Calculated properties

We ran PBEsol on B1 BaTe (-2% (001) biaxial strain) and found that its mass density is 5.439 g/cm³, its mean nearest-neighbour (NN) spacing is 3.404 Å, its distance from barium to the closest atom in its first coordination shell is 3.404 Å, its longest center-to-vertex distance in the Ba coordination polyhedron is 3.489 Å and its strain perpendicular to the (001) plane is 0.436 %. When unstrained BaTe (Fm-3m) is measured, the density is 5.13 g/cm³ (298 K). When vacancy-ordered double perovskite Rb$_2$SnCl$_6$ is calculated with r2SCAN, the mass density is 3.186 g/cm³, the mean nearest-neighbour (NN) spacing is 2.702 Å, the length of lattice vector a is 10.15 Å and the avg. NN distance at the Sn site (6 neighbors) is 2.447 Å. In the lab, Rb2SnCl6 (Fm-3m) shows a = 10.14 Å (powder X-ray diffraction). We ran PBEsol on TiMoN$_2$ (No. 187) and found that its mass density is 7.502 g/cm³, its mean nearest-neighbour (NN) spacing is 2.125 Å, its length of lattice vector a is 2.867 Å, its cell parameter along the c axis is 5.343 Å and its avg. NN distance at the Ti site (6 neighbors) is 2.130 Å. We ran PBEsol on pyrite-type PdSb$_2$ and found that its mass density is 8.616 g/cm³, its mean nearest-neighbour (NN) spacing is 2.674 Å, its length of lattice vector a is 6.461 Å and its avg. NN distance at the Pd site (6 neighbors) is 2.674 Å. In experiments on it, the density is 8.625 g/cm³ (pyrite, 298 K) and a = 6.45 Å (C2 (pyrite type), diffraction). We ran PBEsol on TiZrN$_2$ (No. 187) and found that its mass density is 6.574 g/cm³, its mean nearest-neighbour (NN) spacing is 2.175 Å, its length of lattice vector a is 3.046 Å, its cell parameter along the c axis is 5.252 Å and its avg. NN distance at the Ti site (6 neighbors) is 2.154 Å. When Zr (Fm-3m) is calculated with PBEsol, the mass density is 6.809 g/cm³, the mean nearest-neighbour (NN) spacing is 3.157 Å, the length of lattice vector a is 4.465 Å and the minimum pair distance r$_{min}$ around Zr sites is 3.157 Å. Measurements on Zr (hcp, P63/mmc) find a density of 6.49 g/cm³ (298 K). We ran r2SCAN on CdMg$_2$N$_2$ (No. 164) and found that its mass density is 4.973 g/cm³, its mean nearest-neighbour (NN) spacing is 2.180 Å, its length of lattice vector a is 3.515 Å, its cell parameter along the c axis is 5.901 Å and its avg. NN distance at the Cd site (6 neighbors) is 2.583 Å. We ran PBEsol on Sr$_4$Se$_3$O (No. 221) and found that its mass density is 4.590 g/cm³, its mean nearest-neighbour (NN) spacing is 3.011 Å, its length of lattice vector a is 6.021 Å, its average bond length from O to its 6 closest atoms is 3.011 Å and its average bond length from Se to its 6 closest atoms is 3.011 Å. We ran PBEsol on cubic BAs (No. 216) (+1.2% (110) biaxial strain) and found that its mass density is 5.107 g/cm³, its mean nearest-neighbour (NN) spacing is 2.077 Å, its distance from arsenic to the closest atom in its first coordination shell is 2.077 Å, its longest center-to-vertex distance in the As coordination polyhedron is 2.091 Å and its strain perpendicular to the (110) plane is -0.340 %. Measurements on unstrained BAs (F-43m) find a density of 5.22 g/cm³. We ran PBEsol on BaAlSi (No. 187) and found that its mass density is 3.966 g/cm³, its mean nearest-neighbour (NN) spacing is 2.830 Å, its length of lattice vector a is 4.286 Å, its cell parameter along the c axis is 5.063 Å and its avg. NN distance at the Ba site (12 neighbors) is 3.540 Å. When RbN3 (R-3m) is calculated with r2SCAN, the mass density is 2.252 g/cm³, the mean nearest-neighbour (NN) spacing is 1.639 Å, the length of lattice vector a is 4.423 Å, the cell parameter along the c axis is 16.64 Å and the avg. NN distance at the Rb site (6 neighbors) is 3.009 Å. As measured, RbN3 (I4/mcm) has a density of 2.79 g/cm³. When PbCl2 (Fm-3m) is calculated with PBEsol, the mass density is 5.568 g/cm³, the mean nearest-neighbour (NN) spacing is 2.998 Å, the length of lattice vector a is 6.922 Å and the avg. NN distance at the Cl site (4 neighbors) is 2.998 Å. When PbCl2 (orthorhombic, Pnma) is measured, the density is 5.98 g/cm³ (298 K). When Sc$_3$TiRu$_4$ (No. 229) is calculated with PBEsol, the mass density is 7.918 g/cm³, the mean nearest-neighbour (NN) spacing is 2.714 Å, the length of lattice vector a is 6.268 Å, the average bond length from Sc to its 8 closest atoms is 2.714 Å and the average bond length from Ti to its 8 closest atoms is 2.714 Å. When TaTiMo$_2$ (No. 10) is calculated with PBEsol, the mass density is 10.97 g/cm³, the mean nearest-neighbour (NN) spacing is 2.694 Å, the length of lattice vector a is 2.802 Å, the length of lattice vector b is 4.363 Å, the cell parameter along the c axis is 5.271 Å and the angle between the a and c axes of the conventional cell is 98.96 deg. When B3 BeTe (+2.4% (110) biaxial strain) is calculated with PBEsol, the mass density is 4.956 g/cm³, the mean nearest-neighbour (NN) spacing is 2.445 Å, the distance from tellurium to the closest atom in its first coordination shell is 2.445 Å, the longest center-to-vertex distance in the Te coordination polyhedron is 2.475 Å and the strain perpendicular to the (110) plane is -1.079 %. Experiment gives unstrained BeTe (zincblende, F-43m) a density of 5.09 g/cm³ (calculated (X-ray) density). When CdSnSSe (No. 160) is calculated with PBEsol, the mass density is 6.148 g/cm³, the mean nearest-neighbour (NN) spacing is 2.798 Å, the length of lattice vector a is 4.053 Å, the cell parameter along the c axis is 19.49 Å and the avg. NN distance at the Cd site (6 neighbors) is 2.787 Å. When TiP (No. 194) is calculated with PBEsol, the mass density is 4.269 g/cm³, the mean nearest-neighbour (NN) spacing is 2.486 Å, the length of lattice vector a is 3.445 Å, the cell parameter along the c axis is 5.968 Å and the avg. NN distance at the Ti site (6 neighbors) is 2.486 Å. Experimentally, TiP (hexagonal, P63/mmc) has a density of 4.27 g/cm³ (theoretical density). We ran PBEsol on spinel Li$_2$MoO$_4$ and found that its mass density is 3.902 g/cm³, its mean nearest-neighbour (NN) spacing is 1.875 Å, its length of lattice vector a is 8.395 Å and its avg. NN distance at the Li site (6 neighbors) is 2.123 Å. As measured, it has a = 8.45 Å (powder XRD). As measured, Li2MoO4 (R-3) has a density of 3.03 g/cm³ (single crystal). When LiMgAgSn (F-43m) is calculated with PBEsol, the mass density is 5.842 g/cm³, the mean nearest-neighbour (NN) spacing is 2.876 Å, the length of lattice vector a is 6.643 Å and the avg. NN distance at the Ag site (8 neighbors) is 2.876 Å. We ran PBEsol on defect chalcopyrite CdGa$_2$Se$_4$ and found that its mass density is 5.329 g/cm³, its mean nearest-neighbour (NN) spacing is 2.454 Å, its length of lattice vector a is 5.729 Å, its cell parameter along the c axis is 10.78 Å and its avg. NN distance at the Se site (3 neighbors) is 2.495 Å. As measured, it has a density of 5.326 g/cm³ (X-ray diffraction) and a = 5.7 Å (thiogallate type (defect chalcopyrite)). We ran PBEsol on LiGa (Fd-3m) (-1% biaxial strain in the (001) plane) and found that its mass density is 4.412 g/cm³. When Al4SbP3 (P-43m) is calculated with PBEsol, the mass density is 2.983 g/cm³, the mean nearest-neighbour (NN) spacing is 2.424 Å, the length of lattice vector a is 5.642 Å, the average bond length from P to its 4 closest atoms is 2.402 Å and the average bond length from Sb to its 4 closest atoms is 2.575 Å. When BeHg$_3$S$_4$ (No. 215) is calculated with PBEsol, the mass density is 6.955 g/cm³, the mean nearest-neighbour (NN) spacing is 2.285 Å, the length of lattice vector a is 5.609 Å, the average bond length from Hg to its 4 closest atoms is 2.544 Å and the average bond length from Be to its 4 closest atoms is 2.129 Å. We ran PBEsol on Ca$_3$Pb (No. 221) and found that its mass density is 4.364 g/cm³, its mean nearest-neighbour (NN) spacing is 3.532 Å, its length of lattice vector a is 4.995 Å, its average bond length from Ca to its 12 closest atoms is 3.532 Å and its average bond length from Pb to its 12 closest atoms is 3.532 Å. We ran PBEsol on YP (No. 225) and found that its mass density is 4.526 g/cm³, its mean nearest-neighbour (NN) spacing is 2.802 Å, its length of lattice vector a is 5.603 Å and its avg. NN distance at the P site (6 neighbors) is 2.802 Å. Experimentally, it has a density of 4.32 g/cm³ (X-ray) and a = 5.662 Å (diffraction). We ran PBEsol on CoB (No. 221) and found that its mass density is 7.826 g/cm³, its mean nearest-neighbour (NN) spacing is 2.126 Å, its length of lattice vector a is 2.455 Å and its avg. NN distance at the B site (8 neighbors) is 2.126 Å. Measurements on CoB (Pnma) find a density of 7.29 g/cm³. When TiMoCu$_2$ (No. 187) is calculated with r2SCAN, the mass density is 8.063 g/cm³, the mean nearest-neighbour (NN) spacing is 2.659 Å, the length of lattice vector a is 2.659 Å, the cell parameter along the c axis is 9.111 Å and the avg. NN distance at the Mo site (12 neighbors) is 2.701 Å. We ran PBEsol on Ni$_3$C (No. 182) and found that its mass density is 8.260 g/cm³, its mean nearest-neighbour (NN) spacing is 1.865 Å, its length of lattice vector a is 4.521 Å, its cell parameter along the c axis is 4.273 Å and its avg. NN distance at the C site (6 neighbors) is 1.865 Å. As measured, Ni3C (trigonal, R-3c) has a density of 7.957 g/cm³. We ran PBEsol on CsCl-type ScPt and found that its mass density is 11.51 g/cm³, its mean nearest-neighbour (NN) spacing is 2.823 Å, its length of lattice vector a is 3.260 Å and its avg. NN distance at the Pt site (8 neighbors) is 2.823 Å. In the lab, it shows a = 3.268 Å (CsCl type). We ran r2SCAN on ZrC$_2$ (No. 191) and found that its mass density is 6.491 g/cm³, its mean nearest-neighbour (NN) spacing is 2.067 Å, its length of lattice vector a is 3.221 Å, its cell parameter along the c axis is 3.281 Å and its avg. NN distance at the C site (3 neighbors) is 1.860 Å. When Ta$_2$AlB$_6$ (No. 166) is calculated with PBEsol, the mass density is 9.464 g/cm³, the mean nearest-neighbour (NN) spacing is 1.951 Å, the length of lattice vector a is 5.233 Å, the cell parameter along the c axis is 10.07 Å, the average bond length from Al to its 12 closest atoms is 2.416 Å and the average bond length from Ta to its 12 closest atoms is 2.423 Å. When Cd$_3$SnS$_4$ (No. 123) is calculated with PBEsol, the mass density is 5.872 g/cm³, the mean nearest-neighbour (NN) spacing is 2.688 Å, the length of lattice vector a is 3.890 Å, the cell parameter along the c axis is 10.91 Å and the avg. NN distance at the S site (6 neighbors) is 2.744 Å.